YCuS2 (Pnma): calculated and measured properties

Volume: calculated: r²SCAN 20.72 Å³/atom; PET-OMAD-S (machine-learned potential) 19.98 Å³/atom; PBE+D3(BJ) 19.63 Å³/atom; PET-MAD-S 1.6 (machine-learned potential) 20.31 Å³/atom; HSE 20.85 Å³/atom; r2SCAN+rVV10 20.46 Å³/atom; GGA-PBE 20.93 Å³/atom; GGA-PBEsol 19.97 Å³/atom; r2SCAN+D4 20.49 Å³/atom; SevenNet-l3i5 (machine-learned potential) 20.92 Å³/atom | measured: 21.06 Å³/atom (diffraction)